First-principles data

triclinic C14H22Cl2Cu2N4O2 in P-1, #2, P = 4 GPa | rVV10 | volume 8.0 Å³/atom; vs measured: C14H22Cl2Cu2N4O2 (P-1) at ambient pressure: volume 9.98 Å³/atom (293 K, diffraction)
Ba2ZrTiN4 in P4mm | PET-MAD-S 1.6 (machine-learned potential) | volume 17.1 Å³/atom
tetragonal uranium diantimonide (USb2) in P4/nmm, #129 | DFT (PBEsol) | volume 25.7 Å³/atom; vs measured: volume 26.59 Å³/atom (diffraction)
trigonal TiSi3NbC5 in P3m1, #156, uniaxially strained by -1% along [0001] | CHGNet 0.3.0 (machine-learned potential) | volume 11.6 Å³/atom
rhombohedral GaIn6As6Sb in R3m, #160, (0001) plane strained biaxially by +1.2% | DFT (PBEsol) | volume 28.8 Å³/atom
LaTaO4 in Cmc21 | DFT (r2SCAN) | volume 13.7 Å³/atom; vs measured: volume 13.63 Å³/atom (diffraction)
alpha-tantalum | PET-OMat-S (machine-learned potential) | volume 18.2 Å³/atom; vs measured: volume 18.06 Å³/atom (diffraction)
monoclinic Ti2SiGe in C2/m, #12, (100) plane strained biaxially by +0.5% | DFT (PBEsol) | volume 15.0 Å³/atom
tetragonal Ag2Au8VNb in P4/mmm, #123 | PET-OMat-S (machine-learned potential) | volume 17.5 Å³/atom
rock-salt YAs in Fm-3m | hybrid DFT (HSE06) | volume 24.5 Å³/atom; vs measured: volume 24.21 Å³/atom (diffraction)
ScPd3B in Pm-3m | DFT (r2SCAN) | volume 14.9 Å³/atom
Li2PtAl in F-43m | AM05 | volume 13.5 Å³/atom; vs measured: volume 13.47 Å³/atom (diffraction)
triclinic Ni3CoLa4O10 in P-1, #2 | DFT (PBEsol) | volume 12.1 Å³/atom
rhombohedral Ga2AsSb in R3m, #160 | DFT (r2SCAN) | volume 25.8 Å³/atom
orthorhombic Mo4CrNb in Cmmm, #65 | hybrid DFT (HSE06) | volume 15.1 Å³/atom
tetragonal VNbN in P4/nmm, #129 | DFT (r2SCAN) | volume 11.6 Å³/atom